First-principles data

- B2 TaRu: CHGNet 0.3.0 (machine-learned potential) volume 16 Å³/atom; vs observed: volume = 16.19 Å³/atom (diffraction)
- KBiZr2O6 (C2/m): PBE volume 19 Å³/atom
- Ni4GeSi3 (Cmc2_1): AM05 volume 12 Å³/atom
- WTa3N2 (Imm2): r²SCAN volume 13 Å³/atom
- SrAg2ZrS4 (Cmm2): PBE volume 23 Å³/atom
- Zr3GeO8 (Amm2): rigid-ion Morse (force field) volume 11 Å³/atom; vs observed: Zr3GeO8 (I-42m): volume = 10.91 Å³/atom (diffraction)
- BaZrPI (R3m), -1.6% biaxial strain in the (10-10) plane: PBEsol volume 28 Å³/atom
- Si2GeO6 (C222), (010) plane strained biaxially by -1%: LDA volume 14 Å³/atom